{"compound": "Si", "space_group": "I-43m", "system": "at 0.5 GPa", "measured": "Si (phase not stated) at ambient pressure: smallest direct gap 3.4 eV (4.2 K, at Γ point)", "method": "PBE0@PBE", "calculated lowest direct bandgap [eV]": 2.648}
{"compound": "spinel MnSc₂Se₄", "system": "-4.5% uniaxial strain along [001]", "measured": "unstrained MnSc2Se4 (Fd-3m): saturation moment per atom 0.6786 μB (single crystal, in a saturating field, 0.5 K, pulsed-field magnetization to 23 T)", "method": "GGA-PBEsol", "magnetic moment [μB per atom]": 0.71}
{"compound": "Pt3PdGeSi3", "space_group": "Pm", "system": "-1.5% biaxial strain in the (100) plane", "method": "GGA-PBE", "lattice parameter along the a axis [angstrom]": 5.780, "unit cell dimension b [angstrom]": 3.566, "unit cell dimension c [angstrom]": 6.008, "volumetric mass density [g/cm3]": 11.38, "average nearest-neighbor distance ⟨dNN⟩ [angstrom]": 2.462, "min. Ge–1NN distance [angstrom]": 2.516}
{"compound": "CaNPTi", "space_group": "R3m, rhombohedral", "method": "PET-OMAD-S (machine-learned potential)", "mean atomic volume [Å³/atom]": 14.4}
{"compound": "NiCu2Zn", "space_group": "P4/mmm", "system": "+1.6% uniaxial strain along [110]", "method": "GGA-PBE", "strain averaged over the two transverse directions [%]": -0.473}
{"compound": "Ag₂Al₃", "space_group": "P3̄m1, trigonal", "method": "r²SCAN", "lattice parameter along the a axis [angstrom]": 4.352, "unit cell dimension c [angstrom]": 5.373, "volumetric mass density [g/cm3]": 5.590, "average nearest-neighbor distance ⟨dNN⟩ [angstrom]": 2.586, "min. Al–1NN distance [angstrom]": 2.562, "longest center-to-vertex distance in the Al coordination polyhedron [angstrom]": 3.139}
{"compound": "InNi₂Sb", "space_group": "Pmn2₁, orthorhombic", "method": "GGA-PBE", "density of states within about 0.2 eV of the Fermi energy [states/eV per atom]": 0.382}
{"compound": "AlBi₂O₆Ti", "space_group": "I4/m, tetragonal", "system": "at 3 GPa", "method": "rSCAN", "remark": "doubtful", "density of states within about 0.2 eV of the Fermi energy [states/eV per atom]": 0.333}
{"compound": "lead bromide", "space_group": "P4₂/mnm, tetragonal", "method": "GGA-PBEsol", "remark": "without LO-TO splitting", "ω_max(Γ) [cm-1]": 149}
{"compound": "Cd3PAs", "space_group": "Cmme", "method": "GGA-PBEsol", "E_f [eV per atom]": 0.14}
{"compound": "O₆Sc₃Y", "space_group": "R3, rhombohedral", "system": "+0.8% uniaxial strain along [0001]", "method": "GGA-PBEsol", "mean atomic volume [Å³/atom]": 12.6}
{"compound": "MgCd2ZnO4", "space_group": "Pm", "system": "-1.6% biaxial strain in the (100) plane", "method": "GGA-PBEsol", "hole effective mass (harmonic mean over directions) [m_0]": 0.354, "E_strained − E_unstrained [meV/atom]": 2.823, "average of the two in-plane principal stresses (tension taken as positive) [GPa]": -2.022}